First-principles data

MnRhP (P-62m); LDA (remark: doubtful: it includes the strain energy of another functional's geometry); heat of formation -0.52 eV/atom
TiNb3CN3 (P3m1, no. 156); LDA (remark: doubtful: it includes the strain energy of another functional's geometry); heat of formation -1.34 eV/atom
TaW2Cu (Fm-3m, no. 225); r²SCAN; heat of formation 0.48 eV/atom
ordered Cs0.5K0.5SnAs (P3m1, no. 156); LDA (remark: doubtful: it includes the strain energy of another functional's geometry); heat of formation -0.40 eV/atom
Zr2VNi3 (R-3m, no. 166); r²SCAN; heat of formation -0.30 eV/atom
Ta2Nb4As3Bi3 (Cm); r²SCAN; heat of formation -0.15 eV/atom
WFeIr6 (P4/mmm, no. 123); LDA (remark: doubtful: it includes the strain energy of another functional's geometry); heat of formation -0.21 eV/atom
YZnSn (P63/mmc, no. 194); PBEsol; heat of formation -0.60 eV/atom
CoNi4Ru2Si4 (P3m1, no. 156); HSE06 (remark: doubtful: it includes the strain energy of another functional's geometry); heat of formation -0.33 eV/atom
InAlS3 (Pm-3m, no. 221); LAK; heat of formation -0.30 eV/atom
Hf2SnS4Te2 (P3m1); r2SCAN+D3(BJ); heat of formation -1.18 eV/atom
SbInPAs (R3m, no. 160); vdW-DF-C09 (remark: doubtful: the cells may differ in a second way, such as a distortion that only some of them made, so their differences needn't come from the stated change); heat of formation 0.19 eV/atom
Cu2CdSnSeTe3 (Ama2); r²SCAN; heat of formation -0.31 eV/atom
Pt3AgIn2 (P4/mmm); WC (remark: doubtful: it includes the strain energy of another functional's geometry); heat of formation -0.29 eV/atom
Sr2PbSnO (P4/mmm, no. 123); PBEsol; heat of formation -1.24 eV/atom
PbHSeBr (P63mc); SevenNet-l3i5 (machine-learned potential); heat of formation -0.47 eV/atom
TiSiO4 (P21, no. 4); SevenNet-0 (machine-learned potential); heat of formation -2.93 eV/atom
Pt7Ge (Fm-3m, no. 225); WC; heat of formation -0.15 eV/atom
V6MoFe (Cmmm, no. 65); MACE-MPA-0 (machine-learned potential); heat of formation -0.09 eV/atom
Zn8Ge (I4/mmm, no. 139); HSE06; heat of formation 0.08 eV/atom
Ag2HgSnS4 (Ama2, no. 40); SevenNet-l3i5 (machine-learned potential); heat of formation -0.24 eV/atom
β-SrSi2; PET-MAD-S 1.6 (machine-learned potential); heat of formation -0.43 eV/atom [experimental value: formation enthalpy = -120.9 kJ/mol (298 K, Knudsen effusion mass spectrometry and weight loss)]
Zr5Sb (Cmmm, no. 65); HSE06 (remark: doubtful: it includes the strain energy of another functional's geometry); heat of formation -0.30 eV/atom
Ti2Co6B (Fm-3m, no. 225); TM; heat of formation -0.39 eV/atom
NpIr2 (R-3m); PET-OMat-S (machine-learned potential); heat of formation -0.47 eV/atom
MoFeIrSi (R3m, no. 160); PET-OMat-S (machine-learned potential); heat of formation -0.26 eV/atom
ordered CuAl0.25Ga0.75O2 (P1, no. 1); r2SCAN+rVV10 (remark: doubtful: it includes the strain energy of another functional's geometry); heat of formation -1.59 eV/atom
Pb7Se6Te (R3m, no. 160); SCAN+rVV10 (remark: doubtful: it includes the strain energy of another functional's geometry); heat of formation -0.33 eV/atom
LiCd2GaTe4 (I-4, no. 82); LDA; heat of formation -0.43 eV/atom
Mg2Pt2Si3 (C2/m, no. 12); r²SCAN; heat of formation -0.55 eV/atom
SrZn5P4 (P-3m1); HSE06 (remark: doubtful: it includes the strain energy of another functional's geometry); heat of formation -0.44 eV/atom
MgZnC (P4222); PET-OMat-S (machine-learned potential); heat of formation 0.43 eV/atom